With DFT (LDA), we obtain for orthorhombic zinc germanium dinitride a theoretical band gap of 1.80 eV. Measurements on it find a band gap of 3.2 eV (powder, diffuse reflectance at room temperature).
Calculations on barium lead oxide (BaPbO$_{3}$) (P6$_{3}$/mmc) with GLLB-SC yield a theoretical band gap of 2.78 eV.
Calculations on Ti$_{4}$C$_{3}$N (R$\bar{3}$m) (biaxially strained by +0.75% in the (0001) plane) with AM05 yield a theoretical band gap of 0.00 eV.
With PBE0@PBE, we obtain for yttrium monoaluminate (YAlO$_{3}$) (R$\bar{3}$c) (biaxially strained by +1% in the (0001) plane) a theoretical band gap of 7.67 eV.
Calculations on trisodium orthovanadate (Na$_{3}$VO$_{4}$) (I$\bar{4}$2m) (biaxially strained by +1.6% in the (001) plane) with r2SCAN0 yield a theoretical band gap of 6.55 eV.
Calculations on Ba3Sn2 (P43212) (+0.5% uniaxial strain along [001]) with PBE0@PBE (remark: doubtful: the k-points may have missed a band edge, or a crossing of bands) yield a theoretical band gap of 1.46 eV.
With DFT-PBEsol, we obtain for Mo3Sb7 (Im-3m) (+1.5% uniaxial strain along [111], other dimensions held) a theoretical band gap of 0.00 eV.
With DFT-PBEsol, we obtain for Ge$_{3}$Si$_{2}$ (R3m) a theoretical band gap of 0.38 eV. As measured, Si0.4Ge0.6 (alloy, amorphous) has an optical gap of 1.41 eV (film, hydrogenated alloy).
With DFT-PBE, we obtain for KBiTe$_{2}$ (R$\bar{3}$m) (biaxially strained by +0.8% in the (0001) plane) a theoretical band gap of 1.02 eV.
Calculations on a sheet of HfVSe$_{4}$ (in-plane ε$_{xx}$ = ε$_{yy}$ = +1%) with hybrid DFT (HSE06) yield a theoretical band gap of 0.00 eV.
Calculations on HfZrTiN3 (P3m1) (-3% biaxial strain in the (0001) plane) with MS2 yield a theoretical band gap of 0.00 eV.
Calculations on tetragonal PbTiO3 (P4mm) (+2% biaxial strain in the (001) plane, other dimensions held) with WC yield a theoretical band gap of 1.75 eV.
Calculations on Sn$_{4}$Cd$_{2}$Se$_{3}$Te$_{3}$ (P2/m) (at 4 GPa) with hybrid DFT (HSE06) yield a theoretical band gap of 0.00 eV.
Calculations on Sc$_{3}$InN$_{4}$ (Cmmm) (uniaxial [001] strain of +2%) with GW (G0W0@PBE) yield a theoretical band gap of 1.65 eV.
Calculations on Tl3AsSe3 (R3m) (at 2 GPa) with GW (G0W0@PBE) yield a theoretical band gap of 0.77 eV. When Tl3AsSe3 (R3m) at ambient pressure is measured, the band gap is 1.3 eV.
With PBE0@PBE, we obtain for Cd$_{2}$Zn$_{2}$S$_{3}$Se (P3m1) a theoretical band gap of 2.95 eV.